Formula, Space group, System, experiment, Functional, Remark, Result
Ge1 Si5 Sn6, P3m1, +1.5% biaxial strain in the (11-20) plane, -, PET-MAD-S 1.6+D3(BJ) (machine-learned potential), -, energy difference ΔE with respect to the unstrained lattice 4.117 meV atom⁻¹; avg. in-plane stress (+ = tension) 1.593 GPa
Li7TaO6, R3, +2.25% shear strain between [0001] and [11-20], -, DSH, -, calculated band gap 7.75 eV
Ag1 Fe1 P1, P4/nmm, at 1.5 GPa, -, OFR2, -, mean atomic volume 13.5 Å³/atom
orthorhombic KCNS, -, -, "a = 6.66, b = 6.635, c = 7.58 Å (diffraction, on the paper's own axes), density 1.886 g/cm³ (printed as relative density)", GGA-PBEsol, -, lattice parameter a 6.661 Å; unit-cell parameter b 6.570 Å; c-axis length 7.495 Å; density 1.968 g cm⁻³; average nearest-neighbor distance 1.734 Å; min. N–1NN distance 1.193 Å
Ge3 Mo2, C2/m, -, -, N12, doubtful: it includes the strain energy of another functional's geometry, formation enthalpy -0.19 eV/atom
K1 Te6 U2, Immm, +0.75% uniaxial strain along [001], -, DFT-LDA, -, electronic density of states near the Fermi level (within about 0.2 eV) 1.945 states/eV per atom; spin polarisation near the Fermi level 92.73 %; maximum local spin moment 1.831 μ_B; energy difference ΔE with respect to the unstrained lattice 0.081 meV atom⁻¹; tension-positive uniaxial stress 0.217 GPa
Ag2FeSiS4, Pc, spins up-down-up-down, -, AM05, -, electronic density of states near the Fermi level (within about 0.4 eV) 0.354 states/eV per atom; maximum local spin moment 3.218 μ_B; energy relative to the FM-initialized state -4.401 meV per Fe atom
Eu1 Ir2 Sb2, I4/mmm, on the lattice of EuNi2Sb2, -, GGA-PBEsol, -, average nearest-neighbor distance 2.698 Å; mean Ir-site bond distance (CN = 4) 2.541 Å
Ag1 Ti1, Imma, -, -, PET-OMat-S (machine-learned potential), -, energy relative to the R-3m ordering 26.13 meV atom⁻¹
Cr1 Sb2 Zr6, P-62m, -0.5% uniaxial strain along [1-100], -, PET-OMat-S (machine-learned potential), -, mean atomic volume 21.6 Å³/atom
Co2 Rh1 Sc4 Zn1, R-3m, -, -, PET-OMat-S (machine-learned potential), -, lowest zone-centre optic mode frequency (negative when imaginary) 91.60 1/cm
Au2 Ga2 Sr1, P4/nmm, at 2 GPa, -, r²SCAN, -, lattice parameter a 4.473 Å; c-axis length 10.43 Å; density 9.884 g cm⁻³; average nearest-neighbor distance 2.741 Å; min. Au–1NN distance 2.547 Å; longest Au–neighbour distance in the first coordination sphere 2.611 Å